At the r2SCAN level, B2 RhAl (Pm-3m) (-1.5% biaxial strain in the (001) plane) (remark: doubtful) shows a mean in-plane stress σ<sub>∥</sub> (positive = tensile) of -5.110 GPa.

According to r2SCAN, AlB<sub>2</sub>Mn<sub>2</sub> MAB phase (Cmmm, orthorhombic) (-1.2% biaxial strain in the (001) plane) has a mean density of states in a window of roughly ±0.2 eV centred on E<sub>F</sub> of 0.349 states/eV per atom, a DOS spin polarization near E<sub>F</sub> of 69.33 %, a highest spin magnetic moment among all atomic sites of 0.520 μ_B, an E(ε) − E(0) of 4.805 meV/atom and a mean in-plane stress σ<sub>∥</sub> (positive = tensile) of -7.079 GPa. Measurements on unstrained AlB2Mn2 (Cmmm) find an ordered moment of 0.71 μB (for Mn, 1.6 K, neutron powder diffraction).

At the HISS level, wurtzite ZnSe (P63mc) (-2.25% uniaxial strain along [1-100]) shows a V/N of 22.5 A^3/atom. Experiment gives unstrained ZnSe (P63mc) a volume of 22.39 Å³/atom (diffraction).

According to PBEsol, Co<sub>4</sub>GaNi<sub>3</sub> (I4/mmm, tetragonal) has a magnetic moment per atom of 0.90 μ_B/atom.

According to r2SCAN+D3(BJ), SSe<sub>6</sub>TeW<sub>4</sub> (P1, triclinic) has a computed electronic band gap of 0.00 eV.

According to HSE06, CdMgSTe (R3m, rhombohedral) has a computed electronic band gap of 1.21 eV.

According to r2SCAN, Sr3Cu2Fe2O5S2 (I4/mmm) (-1% biaxial strain in the (001) plane) has a strain perpendicular to the (001) plane of 0.992 %.

At the OFR2 level, Co<sub>2</sub>Ni<sub>4</sub>PdRu (Pmmm, orthorhombic) shows a mean density of states in a window of roughly ±0.2 eV centred on E<sub>F</sub> of 1.289 states/eV per atom, a DOS spin polarization near E<sub>F</sub> of -28.26 % and a highest spin magnetic moment among all atomic sites of 1.670 μ_B.

According to MACE-MPA-0 (machine-learned potential), BiSbSe<sub>3</sub> (Cm, monoclinic) has a bulk modulus of 17 GPa.

At the LDA level, Al<sub>3</sub>Mo<sub>2</sub>O<sub>12</sub>W (C2/m, monoclinic) (remark: doubtful: it includes the strain energy of another functional's geometry) shows a formation energy from the elements of -2.89 eV per atom.

At the PBEsol level, beta-Ge<sub>2</sub>Mo (I4/mmm, tetragonal) (+3% uniaxial strain along [100], other dimensions held) shows a mean density of states in a window of roughly ±0.2 eV centred on E<sub>F</sub> of 0.246 states/eV per atom, a mean Fermi velocity ⟨v<sub>F</sub>⟩ of 3.821 10⁵ m/s, an E(ε) − E(0) of 12.84 meV/atom and a uniaxial normal stress (compression negative) of 9.122 GPa.

According to r2SCAN, Sc2Pt2Al (Immm) has a density of 9.245 g cm⁻³, a ⟨d<sub>NN</sub>⟩ of 2.637 Å, a lattice parameter a of 4.224 Å, a cell parameter along the b axis of 5.494 Å, a length of lattice vector c of 7.848 Å and an average distance from the Pt site to its 10 nearest neighbors of 2.787 Å.